First-principles data

NaCl-type NaBr | PBE0@PBE | calculated smallest direct gap: 5.964 eV; vs measured: band gap 7.1 eV
AgInCl4 (C2/m), under biaxial strain of +1.5% in the (100) plane, other dimensions fixed | r2SCAN | calculated smallest direct gap: 2.236 eV
BaSnZr2O6 (Pmm2), +1% biaxial strain in the (001) plane, other dimensions held | r2SCAN | calculated smallest direct gap: 3.265 eV
RbTaO3 (Amm2), in the KTaO3 lattice | HSE06 | calculated smallest direct gap: 4.018 eV
CuI (P3m1), (0001) in-plane biaxial strain of -1% | r2SCAN+D3(BJ) | calculated smallest direct gap: 2.108 eV; vs measured: unstrained CuI (zincblende, F-43m): band gap 3.12 eV (direct, T up to about 10 K)
Rb3Cl2Br (P-3m1) | PBEsol | calculated smallest direct gap: 4.374 eV
Li7SbO6 (R3), +1.2% [1-100]/[11-20] shear strain | HSE06@PBE | calculated smallest direct gap: 5.561 eV
Sn3GeO8 (Cm), on the lattice of Ti3GeO8 | PBE | calculated smallest direct gap: 3.110 eV